We ran a learned potential, which relaxed it where DFT didn't on BaSrF$_4$ (space group Pmc2$_1$) and found that its volume of the structure optimised with an ML potential alone is 16.04 Å³ per atom, its ΔE$_f$ (MLIP-only relaxation) is -4.191 eV per atom and its ΔE$_{hull}$ from MLFF-only structural relaxation is 41 meV/atom.
Measurements on ZnGa2Se4 (I-4) find a band gap of 2.2 eV (defect chalcopyrite, 298 K, approximate) and a density of 5.21 g/cm³ (defect chalcopyrite, structure assignment uncertain). We ran r2SCANh on defect chalcopyrite ZnGa2Se4 (space group I-4) and found that its computed minimum direct band gap is 2.62 eV, its crystal density is 5.12 g/cm³ and its ΔE vs. competing phases is -27 meV/atom.
We ran r²SCAN on Sc5Si3 (space group P63/mcm) and found that its cell volume per atom is 19.6 Å³ per atom.
When As$_2$Te$_3$ (space group C2/m) is calculated with rev-vdW-DF2, the net magnetic moment μ is 0.00 Bohr magnetons per atom.
We ran r2SCAN+rVV10 on Zr$_2$Te$_3$Cl$_4$ (space group Cm) and found that its computed bandgap energy is 0.72 eV.
When NaBa2CuO4 (space group P4/mmm) is calculated with r²SCAN, the crystal density is 5.54 g/cm³, the ΔE vs. competing phases is 28 meV/atom and the E$_{coh}$ per atom is 4.54 eV per atom.
When Y$_2$Ru$_3$Al (space group P6$_3$/mmc) is calculated with GGA-PBEsol, the cell volume per atom is 17.5 Å³ per atom.
We ran GGA-PBE on Cs$_{10}$Pd$_3$Pt$_2$ (space group Immm) and found that its crystal density is 4.56 g/cm³ and its E$_{coh}$ per atom is 1.94 eV per atom.
When Pb2ReTcO6 (space group Fm-3m) is calculated with r²SCAN, the ΔH$_f$ is -1.44 eV per atom.
Measurements on Na2Mo3Te3O16 (C2) find a band gap of 2.95 eV. When Na$_2$Mo$_3$Te$_3$O$_{16}$ (space group C2) is calculated with r2SCANh, the computed bandgap energy is 3.62 eV.
Measurements on TaAl3 (I4/mmm) find a density of 7.02 g/cm³ (given as specific gravity) and a cohesive energy of 4.79 eV per atom (DO22, derived from heat of formation). We ran GGA-PBE on D022 TaAl$_3$ and found that its crystal density is 6.82 g/cm³, its ΔE vs. competing phases is -185 meV/atom, its E$_{coh}$ per atom is 4.92 eV per atom and its electronic DOS g(E$_F$) is 0.18 per eV per atom.
We ran HSEsol on TlSrI3 (space group R3c) and found that its computed minimum direct band gap is 4.35 eV, its crystal density is 4.84 g/cm³ and its ΔE vs. competing phases is 24 meV/atom.
When MgMn$_2$N$_2$ (space group I4/mmm) is calculated with r²SCAN, the crystal density is 4.79 g/cm³, the E$_{coh}$ per atom is 4.05 eV per atom and the electronic DOS g(E$_F$) is 0.309 per eV per atom.
When Ag$_5$Hg$_2$Cl$_9$ (space group C2/m) (gap: HSE06, wavelength: 589, thickness: 500) is calculated with an independent-particle absorption spectrum (r2SCAN, shifted to HSE06's gap), the computed offset of the absorption edge above E$_g$ is 1.08 eV, the variation of the optical absorption onset with polarisation is 0.52 eV, the optical absorption coefficient α at 589 nm is 0.00 per μm, the theoretical maximum solar cell efficiency for a film 500 nm thick is 3.9 %, the n at 589 nm is 2.06 and the birefringence (λ = 589 nm) is 0.238.
We ran GGA-PBE on LaYN$_2$ (space group R$\bar{3}$m) and found that its crystal density is 6.37 g/cm³, its ΔE vs. competing phases is 45 meV/atom and its E$_{coh}$ per atom is 6.19 eV per atom.
We ran r2SCAN+rVV10 on EuHgSn (space group P63mc) and found that its ΔH$_f$ is -0.69 eV per atom.
We ran GGA-PBE on Ag$_2$MoS$_4$ (space group I$\bar{4}$2m) and found that its crystal density is 3.66 g/cm³, its ΔE vs. competing phases is 98 meV/atom and its E$_{coh}$ per atom is 3.69 eV per atom.
We ran r2SCAN+rVV10 on KBiP2S6 (space group P2_1, no. 4) and found that its decomposition energy for release of solid S is 0.63 eV per S atom and its first-step mass loss due to S release is 11.2 %.
We ran r²SCAN on GdNiIr$_4$ (space group P6$_3$/mmc) and found that its maximum on-site magnetic moment is 7.03 μB, its saturation magnetic polarisation J$_s$ is 0.80 T, its unsigned degree of spin polarisation at E$_F$ is 2 % and its energy gain of the FM state over the most stable alternative spin configuration is 3 meV per magnetic atom.
We ran r²SCAN on TiVSb (space group P4/nmm) and found that its net magnetic moment μ is 0.00 Bohr magnetons per atom.
We ran r2SCAN+U on LiNiFeV$_2$O$_8$ (space group P1) and found that its ΔH$_f$ is -2.09 eV per atom.
When TiSi$_5$O$_{12}$ (space group I$\bar{4}$m2) is calculated with r²SCAN, the ΔH$_f$ is -3.01 eV per atom.
When NaTcO$_3$ (space group Pnma) is calculated with GGA-PBEsol, the ΔH$_f$ is -1.68 eV per atom.
When VMo$_4$B$_{14}$ (space group R$\bar{3}$m) is calculated with GGA-PBE, the ΔH$_f$ is -0.37 eV per atom.
We ran r²SCAN on EuY$_2$O$_4$ (space group Fd$\bar{3}$m) and found that its computed minimum direct band gap is 0.82 eV.
We ran HSE on CoMnSe$_2$ (space group R3m) and found that its computed minimum direct band gap is 2.52 eV.
Experimentally, UO2Cl2 (Pnma) has a formation enthalpy of -1243.9 kJ/mol (298.15 K). We ran r²SCAN on UO2Cl2 (space group Pnma) and found that its ΔH$_f$ is -2.62 eV per atom.
In the lab, NaReO4 (I41/a) shows a formation enthalpy of -1057 kJ/mol (evaluated thermochemical data). When NaReO4 (space group P6422) is calculated with GGA-PBE, the ΔH$_f$ is -1.87 eV per atom.
When Ti4Cu2Al3B10 (space group Cmmm) (no spin) is calculated with r²SCAN, the shear elastic modulus is 161 GPa and the tensile modulus is 383 GPa.
We ran r²SCAN on LaAsS (space group Pnma) and found that its crystal density is 5.60 g/cm³ and its E$_{coh}$ per atom is 5.16 eV per atom.
We ran r²SCAN on FeP2S2 (space group P21/c) and found that its crystal density is 4.15 g/cm³, its ΔE vs. competing phases is 146 meV/atom and its E$_{coh}$ per atom is 3.71 eV per atom.
When TlZrS$_2$ (space group P6$_3$/mmc) (nonmagnetic calculation) is calculated with r²SCAN, the ΔH$_f$ is -1.35 eV per atom.